First-principles data

We ran optPBE-vdW on CaPtAu₂ (No. 123) and found that its elastic constant C13 is 88.32 GPa, its elastic constant C33 is 133.8 GPa, its elastic constant C44 is 42.56 GPa, its directionally averaged bare plasma frequency is 4.862 eV, its unscreened plasma energy in the basal plane is 5.151 eV and its intraband plasma energy for polarisation parallel to the c axis is 4.228 eV.
When SrCaNI (No. 164) is calculated with vdW-DF-cx, the Voigt–Reuss–Hill shear modulus is 33.98 GPa, the VRH-averaged elastic modulus E is 84.04 GPa, the elastic constant C11 is 104.6 GPa, the elastic constant C12 is 34.46 GPa and the elastic constant C13 is 25.66 GPa.
When KRhO₂ (No. 160) is calculated with DD-r2SCANH, the computed energy band gap is 3.35 eV.
When Hf₃VN₄ (No. 187) (on the lattice of Hf3NbN4) is calculated with r²SCAN, the computed energy band gap is 0.00 eV.
When Hf₂SnSiO₈ (No. 35) is calculated with r²SCAN, the formation energy from the elements is -3.04 eV per atom.
Experiment gives In (I4/mmm) a volume of 26.14 Å³/atom (diffraction). When In (Im-3m) is calculated with r²SCAN, the cell volume per atom is 26.5 Å3/atom.
When Cu2ZnGeTe4 (I-4) (+1% biaxial strain in the (110) plane, other dimensions held) is calculated with GGA-PBEsol, the strain-induced change in total energy is 2.104 meV per atom and the average in-plane normal stress (+ tensile, − compressive) is 1.245 GPa.
When SrCaPd₂Si₂ (No. 99) is calculated with HSE, the D(E) averaged from about 0.2 eV below to about 0.2 eV above EF is 0.543 states/eV per atom, the Voigt–Reuss–Hill shear modulus is 32.12 GPa, the VRH-averaged elastic modulus E is 81.11 GPa, the elastic constant C11 is 116.0 GPa, the elastic constant C12 is 23.17 GPa and the elastic constant C13 is 40.49 GPa.
When CdHOBr (No. 186) (+1.5% biaxial strain in the (0001) plane) is calculated with GGA-PBEsol, the lowest q = 0 optical phonon frequency ν_opt (minus sign if imaginary) is 29.45 cm-1, the average high-frequency dielectric constant is 4.341, the directionally averaged long-wavelength refractive index is 2.083 and the linear birefringence (e-ray index minus o-ray index) is -0.090.
When Y₂InCu₃O₆ (No. 12) (at 4 GPa) is calculated with r²SCAN, the lowest q = 0 optical phonon frequency ν_opt (minus sign if imaginary) is -27.50 cm-1, the average high-frequency dielectric constant is 4.806 and the directionally averaged long-wavelength refractive index is 2.192.
We ran GGA-PBEsol on Y4O (Pm-3m) and found that its crystallographic density Dx is 5.311 g/cc, its mean nearest-neighbour distance is 2.642 angstrom, its lattice constant a is 4.880 angstrom and its mean first-shell distance at the Y site is 3.113 angstrom.
We ran PBEsol+D3 on strontium dioxide (No. 63) (remark: doubtful: it relaxed to a cell whose proportions differ from the given one's by over 8%) and found that its computed energy band gap is 2.53 eV.
When Cu₂Ga₂SeTe₃ (No. 5) is calculated with revPBE0+SOC, the computed smallest valence-to-conduction band gap at the same k-point is 1.727 eV.
When Li₂SrCaBi₂ (No. 164) is calculated with GGA-PBEsol, the cell volume per atom is 26.8 Å3/atom.
We ran SCAN on KRbHgTe (No. 216) and found that its cell volume per atom is 37.4 Å3/atom.
We ran r²SCAN on GaAlN₂ (No. 123) (+3% uniaxial strain along [100]) and found that its c-axis lattice parameter is 4.079 angstrom, its crystallographic density Dx is 5.741 g/cc, its mean nearest-neighbour distance is 2.039 angstrom, its shortest Ga–neighbor distance in the first coordination shell is 2.039 angstrom, its longest Ga bond length in the first coordination shell is 2.103 angstrom and its average Poisson strain is -0.518 %.
We ran PET-OMat-S (machine-learned potential) on LaTi₂Zn (No. 99) and found that its compression modulus is 65 GPa.
We ran r²SCAN on CaAgSiGe₂ (No. 107) and found that its crystallographic density Dx is 5.301 g/cc, its mean nearest-neighbour distance is 2.662 angstrom, its lattice constant a is 4.383 angstrom, its c-axis lattice parameter is 10.48 angstrom and its mean bond length between the Ag site and its 5 nearest neighbours is 2.607 angstrom.
We ran HSE on Sn₃GeSi₆ (No. 160) (+1.12% shear strain between [0001] and [11-20]) and found that its computed smallest valence-to-conduction band gap at the same k-point is 0.428 eV.
When MoAlOCl4 (C2/m) is calculated with r²SCAN, the D(E) averaged from about 0.2 eV below to about 0.2 eV above EF is 0.294 states/eV per atom and the spin polarization ratio near the Fermi energy is -57.74 %.
When Re₃S₂SeTe₃ (No. 8) (at 6 GPa) is calculated with HSE06+D3(BJ), the D(E) averaged from about 0.2 eV below to about 0.2 eV above EF is 0.326 states/eV per atom.
We ran GGA-PBEsol on Cd₃Zn₃SeTe₅ (No. 156) (at 1.5 GPa) (remark: without LO-TO splitting) and found that its top zone-centre optical mode is 224 cm-1.
When V₇Rh (No. 229) is calculated with r²SCAN, the electron-phonon coupling strength λ is 1.108 and the electron mean free path at 300 K is 2.591 nm.
We ran GGA-PBEsol on Ag₂CrInO₄ (No. 12) (remark: not the ground state) and found that its computed energy band gap is 0.24 eV.